First-principles data

Hg4MgS5 in #119, keeping the CdHg4S5 lattice; DFT-r2SCAN; G_Hill 16.72 GPa; modulus of elasticity (Hill average) 45.36 GPa; c11 81.42 GPa; c12 31.05 GPa; c13 46.53 GPa
GaAlSc2Zn2O8 in #6; MACE-MPA-0 (machine-learned potential); G_Hill 62.94 GPa; modulus of elasticity (Hill average) 167.3 GPa; ν_VRH 0.329; longitudinal acoustic velocity (polycrystalline average) 7.302 km s⁻¹; aggregate shear-wave velocity V_S 3.688 km s⁻¹; Θ_D (elastic) 546.7 K
Ti5HfN6 in #187; MACE-MPA-0 (machine-learned potential); G_Hill 173.0 GPa; modulus of elasticity (Hill average) 426.3 GPa; c11 547.6 GPa; c12 152.6 GPa; c13 109.7 GPa; c33 550.2 GPa
Ga2PAs in P3m1, on the lattice of In2PAs; DFT-PBEsol (remark: doubtful); G_Hill 31.54 GPa; modulus of elasticity (Hill average) 62.82 GPa; c11 64.19 GPa; c12 2.02 GPa; c13 -4.59 GPa; c33 72.83 GPa
K2Sb2ZrS6 in #147; MACE-MPA-0 (machine-learned potential); G_Hill 12.77 GPa; modulus of elasticity (Hill average) 33.26 GPa; c11 58.89 GPa; c12 23.64 GPa; c13 13.44 GPa; c33 41.29 GPa
In3GaP4 in P-43m; DFT-PBE; G_Hill 34.89 GPa; modulus of elasticity (Hill average) 88.37 GPa; c11 94.32 GPa; c12 47.43 GPa; c44 45.54 GPa
CuAuSn8 in C222; SevenNet-0 (machine-learned potential); G_Hill 7.50 GPa; modulus of elasticity (Hill average) 21.38 GPa
Hf2CrMoN4 in P4mm; PET-OMat-S (machine-learned potential) (remark: not the ground state); G_Hill 106.9 GPa; modulus of elasticity (Hill average) 279.2 GPa; c11 402.4 GPa; c12 195.2 GPa; c13 122.7 GPa; c33 473.9 GPa
Al5In2P2As5 in #160; PET-MAD-S 1.6 (machine-learned potential); G_Hill 36.56 GPa; modulus of elasticity (Hill average) 92.77 GPa; c11 121.0 GPa; c12 42.72 GPa; c13 34.30 GPa; c33 137.5 GPa
PtZrSi in #216; DFT-PBE; G_Hill 63.00 GPa; modulus of elasticity (Hill average) 166.4 GPa; c11 219.8 GPa; c12 122.2 GPa; c44 74.73 GPa
GaCaLiAs2 in #156; PBE+D3 (remark: doubtful); G_Hill 33.04 GPa; modulus of elasticity (Hill average) 81.21 GPa; c11 94.93 GPa; c12 31.20 GPa; c13 25.49 GPa; c33 95.69 GPa
cubic LAO; SevenNet-l3i5 (machine-learned potential); G_Hill 113.3 GPa; modulus of elasticity (Hill average) 285.1 GPa; c11 306.2 GPa; c12 141.5 GPa; c44 140.4 GPa; ν_VRH 0.258
NbNF in Cmmm; PET-MAD-S 1.6 (machine-learned potential); G_Hill 74.93 GPa; modulus of elasticity (Hill average) 198.3 GPa
AlGa2YN4 in #10; r²SCAN+rVV10; G_Hill 111.5 GPa; modulus of elasticity (Hill average) 279.7 GPa; ν_VRH 0.254; longitudinal acoustic velocity (polycrystalline average) 7.417 km s⁻¹; aggregate shear-wave velocity V_S 4.260 km s⁻¹
Os2RbSe6 in #227; MACE-MPA-0 (machine-learned potential); G_Hill 15.55 GPa; modulus of elasticity (Hill average) 41.02 GPa; c11 58.87 GPa; c12 27.25 GPa; c44 15.37 GPa; ν_VRH 0.319
Al6P5As in C222; PET-OMAD-S (machine-learned potential); G_Hill 41.48 GPa; modulus of elasticity (Hill average) 106.1 GPa
hexagonal diamond Si in P63/mmc; MACE-MPA-0 (machine-learned potential); G_Hill 53.11 GPa; modulus of elasticity (Hill average) 132.2 GPa; c11 158.6 GPa; c12 58.15 GPa; c13 32.44 GPa; c33 217.0 GPa; vs observed: Si (Fd-3m): shear modulus 68.1 GPa (treated as isotropic solid), Young's modulus 179 GPa
Sn4Mn6HfGe2 in #191; PET-OMat-S (machine-learned potential); G_Hill 73.97 GPa; modulus of elasticity (Hill average) 178.1 GPa; c11 212.6 GPa; c12 46.21 GPa; c13 38.21 GPa; c33 233.1 GPa
MgCd4Se5 in #119; PET-MAD-S 1.6 (machine-learned potential); G_Hill 16.15 GPa; modulus of elasticity (Hill average) 43.56 GPa; c11 74.20 GPa; c12 28.48 GPa; c13 41.80 GPa; c33 59.26 GPa
ZnCaPI in #160; PET-MAD-S 1.6+D3(BJ) (machine-learned potential) (remark: doubtful: it relaxed to a cell whose proportions differ from the given one's by over 8%); G_Hill 12.28 GPa; modulus of elasticity (Hill average) 32.90 GPa; c11 107.3 GPa; c12 24.49 GPa; c13 8.85 GPa; c33 43.79 GPa
rubidium auride in #221; DFT (LDA); G_Hill 9.71 GPa; modulus of elasticity (Hill average) 25.59 GPa; c11 29.15 GPa; c12 20.52 GPa; c44 16.57 GPa; ν_VRH 0.318
InLu3N4 in #139; PET-OMAD-S (machine-learned potential); G_Hill 124.9 GPa; modulus of elasticity (Hill average) 280.4 GPa; c11 258.1 GPa; c12 42.85 GPa; c13 60.79 GPa; c33 271.0 GPa
In3PSb2 in #119; MACE-MPA-0 (machine-learned potential); G_Hill 18.83 GPa; modulus of elasticity (Hill average) 49.83 GPa; c11 78.97 GPa; c12 24.61 GPa; c13 39.08 GPa; c33 60.32 GPa
SnRu4Si3 in #146; MACE-MPA-0 (machine-learned potential); G_Hill 92.13 GPa; modulus of elasticity (Hill average) 232.7 GPa; c11 321.5 GPa; c12 118.3 GPa; c13 84.88 GPa; c33 264.9 GPa
GaAlNP in Pmm2; DFT-PBE; G_Hill 65.15 GPa; modulus of elasticity (Hill average) 163.9 GPa; ν_VRH 0.258; empirically estimated Vickers hardness 9.838 GPa; longitudinal acoustic velocity (polycrystalline average) 7.259 km s⁻¹; aggregate shear-wave velocity V_S 4.146 km s⁻¹
AlBNP in P3m1, on the lattice of AlBNAs; DFT-PBEsol; G_Hill 106.2 GPa; modulus of elasticity (Hill average) 247.3 GPa; c11 299.4 GPa; c12 41.69 GPa; c13 28.94 GPa
SiGe in #156; DFT-r2SCAN; G_Hill 62.40 GPa; modulus of elasticity (Hill average) 150.3 GPa; c11 174.2 GPa; c12 48.20 GPa; c13 30.11 GPa
Sb4Se3Te3 in P-1; PBE+D3(BJ) (remark: doubtful: it relaxed to a cell whose proportions differ from the given one's by over 8%); G_Hill 24.45 GPa; modulus of elasticity (Hill average) 60.71 GPa; ν_VRH 0.241; longitudinal acoustic velocity (polycrystalline average) 3.361 km s⁻¹; aggregate shear-wave velocity V_S 1.962 km s⁻¹; Θ_D (elastic) 211.0 K
hexagonal close-packed tin; SevenNet-0 (machine-learned potential); G_Hill 3.05 GPa; modulus of elasticity (Hill average) 8.97 GPa; energy per atom referenced to the I4/mmm structure -11.74 meV/atom; ν_VRH 0.469; longitudinal acoustic velocity (polycrystalline average) 2.721 km s⁻¹; aggregate shear-wave velocity V_S 0.658 km s⁻¹; vs observed: Sn (I41/amd): Poisson's ratio 0.36, longitudinal speed of sound 3.32 km/s (polycrystal, 295 K), transverse speed of sound 1594 m/s (293 K); Sn (tetragonal, I41/amd): shear modulus 18.4 GPa; Sn (β, I41/amd): Young's modulus 54 GPa
SrSeS in #9; MACE-MPA-0 (machine-learned potential); G_Hill 14.03 GPa; modulus of elasticity (Hill average) 37.19 GPa
Ga3As2Bi in #119, keeping the Ga3P2Bi lattice; PET-OMAD-S (machine-learned potential); G_Hill 28.09 GPa; modulus of elasticity (Hill average) 75.35 GPa; c11 123.5 GPa; c12 47.40 GPa; c13 65.43 GPa; c33 109.5 GPa
Al2AgNi in #166; EAM (force field) (remark: doubtful: it relaxed to a cell whose proportions differ from the given one's by over 8%); G_Hill 34.15 GPa; modulus of elasticity (Hill average) 92.36 GPa; c11 174.4 GPa; c12 88.32 GPa; c13 70.47 GPa; c33 140.0 GPa